r²SCAN+rVV10 predicts that orthorhombic Br2 Fe1 N2 U1 (Cmcm) (remark: the magnetic order is undecided) has a max. atomic moment of 2.78 μB, a spontaneous magnetization of 0.00 T, an absolute spin polarisation at the Fermi level of 0.0 % and an E(lowest non-FM order) − E(FM) of -2 meV per magnetic atom.
r²SCAN+rVV10 gives CrO3 (C2/m) a max. atomic moment of 2.12 μB, a spontaneous magnetization of 0.00 T and an E(lowest non-FM order) − E(FM) of -18 meV per magnetic atom.
PBE predicts that tetragonal Ge1 Mn1 Rh2 (I4/mmm) has a max. atomic moment of 3.55 μB, a spontaneous magnetization of 0.00 T, an absolute spin polarisation at the Fermi level of 0.0 % and an E(lowest non-FM order) − E(FM) of -48 meV per magnetic atom. When Ge1 Mn1 Rh2 (L21, Fm-3m) is measured, the saturation moment per atom is 1.07 μB (spontaneous magnetisation at 4.2 or 5 K).
r²SCAN gives GdNiGe3 (Cmmm) a max. atomic moment of 7.09 μB, a spontaneous magnetization of 0.00 T, an absolute spin polarisation at the Fermi level of 0.0 % and an E(lowest non-FM order) − E(FM) of -6 meV per magnetic atom.
r²SCAN gives orthorhombic Al1 Cr1 Ti1 (Imma) a max. atomic moment of 2.91 μB, a spontaneous magnetization of 0.34 T, an absolute spin polarisation at the Fermi level of 38 % and an E(lowest non-FM order) − E(FM) of -166 meV per magnetic atom.
r²SCAN+U gives Mn3CrO4 (P-42m) a max. atomic moment of 4.05 μB, a spontaneous magnetization of 0.12 T and an E(lowest non-FM order) − E(FM) of -155 meV per magnetic atom.
r²SCAN+U predicts that monoclinic Cr1 F2 H1 (C2/c) has a max. atomic moment of 2.24 μB, a spontaneous magnetization of 0.00 T and an E(lowest non-FM order) − E(FM) of -35 meV per magnetic atom.
r²SCAN gives cubic H7 Li2 Ti6 (Fm-3m) a max. atomic moment of 0.23 μB, a spontaneous magnetization of 0.23 T, an absolute spin polarisation at the Fermi level of 59 % and an E(lowest non-FM order) − E(FM) of 4.9 meV per magnetic atom.
r²SCAN predicts that monoclinic Li2 O3 Tc1 (C2/m) has a max. atomic moment of 1.20 μB, a spontaneous magnetization of 0.00 T and an E(lowest non-FM order) − E(FM) of -294 meV per magnetic atom.
r²SCAN+U predicts that monoclinic Ni1 O5 P1 V1 (C2/m) has a max. atomic moment of 1.72 μB, a spontaneous magnetization of 0.27 T and an E(lowest non-FM order) − E(FM) of -14 meV per magnetic atom.
r²SCAN gives rhombohedral Cr1 Sb1 Te1 Zn1 (R3m) (remark: the magnetic order is undecided) a max. atomic moment of 3.29 μB, a spontaneous magnetization of 0.35 T, an absolute spin polarisation at the Fermi level of 35 % and an E(lowest non-FM order) − E(FM) of 1.2 meV per magnetic atom.
r²SCAN+U gives rhombohedral Al1 Bi2 Fe1 O6 (R3) a max. atomic moment of 3.95 μB, a spontaneous magnetization of 0.00 T and an E(lowest non-FM order) − E(FM) of -11 meV per magnetic atom.
r²SCAN gives orthorhombic Mn4 P2 Sc2 Si1 (Amm2) a max. atomic moment of 3.90 μB, a spontaneous magnetization of 0.42 T, an absolute spin polarisation at the Fermi level of 3 % and an E(lowest non-FM order) − E(FM) of -43 meV per magnetic atom.
r²SCAN gives Heusler Co2NbAl (Fm-3m) a max. atomic moment of 1.20 μB, a spontaneous magnetization of 0.45 T, an absolute spin polarisation at the Fermi level of 100 % and an E(lowest non-FM order) − E(FM) of 120 meV per magnetic atom. Experimentally, it has an ordered moment of 0.67 μB (for Co) and a saturation moment per atom of 0.338 μB (L2_1).
r²SCAN gives orthorhombic Ag2 F8 Na5 (Cmmm) (remark: the magnetic order is undecided) a max. atomic moment of 0.38 μB, a spontaneous magnetization of 0.06 T, an absolute spin polarisation at the Fermi level of 89 % and an E(lowest non-FM order) − E(FM) of 0.1 meV per magnetic atom.
r²SCAN gives tetragonal Ga1 Tc2 Ti1 (P4/mmm) (remark: the magnetic order is undecided) a max. atomic moment of 0.44 μB, a spontaneous magnetization of 0.00 T, an absolute spin polarisation at the Fermi level of 0.0 % and an E(lowest non-FM order) − E(FM) of -2.9 meV per magnetic atom.
r²SCAN gives orthorhombic Cu1 F3 Rb1 (Pbam) a max. atomic moment of 0.72 μB, a spontaneous magnetization of 0.00 T and an E(lowest non-FM order) − E(FM) of -32 meV per magnetic atom.
PBE predicts that MnSe (R3m) has a max. atomic moment of 3.94 μB, a spontaneous magnetization of 0.46 T, an absolute spin polarisation at the Fermi level of 4 % and an E(lowest non-FM order) − E(FM) of -177 meV per magnetic atom.
r²SCAN predicts that triclinic Fe2 La3 O12 Re2 (P1) (remark: the magnetic order is undecided) has a max. atomic moment of 3.64 μB, a spontaneous magnetization of 0.24 T, an absolute spin polarisation at the Fermi level of 100 % and an E(lowest non-FM order) − E(FM) of 1.7 meV per magnetic atom.
r²SCAN predicts that hexagonal B2 Co3 P1 Ta3 (P-62m) has a max. atomic moment of 0.63 μB, a spontaneous magnetization of 0.21 T, an absolute spin polarisation at the Fermi level of 35 % and an E(lowest non-FM order) − E(FM) of 6 meV per magnetic atom.
PBE predicts that rhombohedral Cr1 F6 Ga1 (R-3) has a max. atomic moment of 2.38 μB, a spontaneous magnetization of 0.35 T and an E(lowest non-FM order) − E(FM) of 2 meV per magnetic atom.
r²SCAN+rVV10 predicts that orthorhombic Cl3 Cr1 K1 (Pnma) has a max. atomic moment of 3.52 μB, a spontaneous magnetization of 0.40 T, an absolute spin polarisation at the Fermi level of 100 % and an E(lowest non-FM order) − E(FM) of 38 meV per magnetic atom.
r²SCAN predicts that rhombohedral Be2 Co5 Mn1 (R-3m) has a max. atomic moment of 2.77 μB, a spontaneous magnetization of 1.42 T, an absolute spin polarisation at the Fermi level of 40 % and an E(lowest non-FM order) − E(FM) of 92 meV per magnetic atom.
r²SCAN predicts that Ba3Cr2S6 (R-3m) has a max. atomic moment of 2.71 μB, a spontaneous magnetization of 0.00 T and an E(lowest non-FM order) − E(FM) of -57 meV per magnetic atom.